At the DFT (r2SCAN) level, AgInBi2 (P-6m2) shows an atomic volume of 29 A^3/atom. According to DFT (PBEsol), HfTiMoN3 (I4mm) has an atomic volume of 10 A^3/atom. According to DFT (PBE), rhombohedral TiTaC2 (R3m) (under biaxial strain of +2% in the (0001) plane) has an atomic volume of 14 A^3/atom. At the SevenNet-l3i5 (machine-learned potential) level, Ti4CoAl7 (Imm2) (-4.5% biaxial strain in the (001) plane) shows an atomic volume of 15 A^3/atom. At the MACE-MPA-0 (machine-learned potential) level, NiPt3Si4 (Pm) (+2.4% biaxial strain in the (001) plane) shows an atomic volume of 15 A^3/atom. At the DFT (PBEsol) level, rhombohedral ordered Sn0.125Si0.875 (R3m) shows an atomic volume of 22 A^3/atom. At the MACE-MPA-0 (machine-learned potential) level, rhombohedral TiBiRu2O6 (R3) (under biaxial strain of +3% in the (11-20) plane) shows an atomic volume of 12 A^3/atom. At the DFT (PBE) level, monoclinic ordered K3Ta0.5Nb0.5O8 (C2) (under biaxial strain of -3% in the (001) plane) shows an atomic volume of 16 A^3/atom. At the DFT (PBEsol) level, rhombohedral ordered Mg0.25Cd0.25Zn0.5O (R3m) (under biaxial strain of +2.25% in the (11-20) plane) shows an atomic volume of 13 A^3/atom. According to PET-OMat-S (machine-learned potential), monoclinic Au2Ni3Sn2 (C2/m) (uniaxial strain ε = -0.75% along [001]) has an atomic volume of 17 A^3/atom. At the GFN1-xTB (tight binding) level, Sn7Si5 (Cm) shows an atomic volume of 28 A^3/atom. At the MACE-MPA-0+D3(BJ) (machine-learned potential) level, trigonal Al3P2As (P3m1) (uniaxial strain ε = -3.6% along [0001]) shows an atomic volume of 21 A^3/atom. According to PET-MAD-S 1.6 (machine-learned potential), monoclinic ordered GeSe0.25Te0.75 (C2/m) (at 8 GPa) has an atomic volume of 23 A^3/atom. According to vdW-DF2, InGaAlN3 (Cc) has an atomic volume of 14 A^3/atom. According to MACE-MPA-0 (machine-learned potential), hexagonal NiCu9 (P-6m2) (uniaxial strain ε = -2% along [11-20]) has an atomic volume of 12 A^3/atom. At the PET-MAD-S 1.6 (machine-learned potential) level, rhombohedral Ga4Al3P7 (R3m) shows an atomic volume of 20 A^3/atom. According to DFT (LDA), PbSe (Cmcm) has an atomic volume of 27 A^3/atom. In experiments on PbSe (Fm-3m), the volume is 28.71 Å³/atom (diffraction). According to rev-vdW-DF2, KLiTe (P4/nmm) (+1.5% biaxial strain in the (001) plane) has an atomic volume of 30 A^3/atom. As measured, unstrained KLiTe (P4/nmm) has a volume of 30.12 Å³/atom (diffraction). According to WC, ZnTe (F-43m) (-1% biaxial strain in the (001) plane) has an atomic volume of 28 A^3/atom. Experimentally, unstrained ZnTe (F-43m) has a volume of 28.22 Å³/atom (diffraction). At the DFT (PBE) level, rhombohedral TaVMoC2 (R3m) (uniaxial strain ε = +4.5% along [1-100]) shows an atomic volume of 12 A^3/atom. At the DFT (r2SCAN) level, ScIn2BN4 (C2/m) shows an atomic volume of 11 A^3/atom. According to PBE+D3(BJ), tetragonal K4SrSe2F2 (P4/mmm) has an atomic volume of 36 A^3/atom. According to rev-vdW-DF2, tetragonal CuSn2ZnO4 (P4mm) has an atomic volume of 17 A^3/atom. At the DFT (PBE) level, rhombohedral lithium aluminate (R3m) (at 4.5 GPa) shows an atomic volume of 9 A^3/atom. Experiment gives LiAlO2 (P41212) at ambient pressure a volume of 10.52 Å³/atom (diffraction). At the DFT (PBE) level, HfZr2Nb2N5 (R3m) (+0.5% uniaxial strain along [0001]) shows an atomic volume of 12 A^3/atom. At the r2SCAN+D4 level, trigonal ordered In0.25Ga0.75Se (P3m1) shows an atomic volume of 26 A^3/atom. According to PET-MAD-S 1.6 (machine-learned potential), tetragonal ordered Ga0.5In0.5N (P4/mmm) has an atomic volume of 11 A^3/atom. At the rev-vdW-DF2 level, BaMg2Sb2 (P-3m1) shows an atomic volume of 33 A^3/atom. When it is measured, the volume is 31.92 Å³/atom (diffraction). According to MACE-MPA-0 (machine-learned potential), rhombohedral Li3Ga2 (R-3m) has an atomic volume of 15 A^3/atom. Experiment gives it a volume of 15.30 Å³/atom (diffraction). At the PET-OMat-S (machine-learned potential) level, hexagonal MgY2S4 (P-6m2) shows an atomic volume of 28 A^3/atom. At the DFT (LDA) level, orthorhombic Ru5Si3 (Pbam) (uniaxial strain ε = +2.4% along [001]) shows an atomic volume of 13 A^3/atom. At the DFT (PBEsol) level, rhombohedral ordered Mg0.75Zn0.25Se (R-3m) (at 6 GPa) shows an atomic volume of 18 A^3/atom.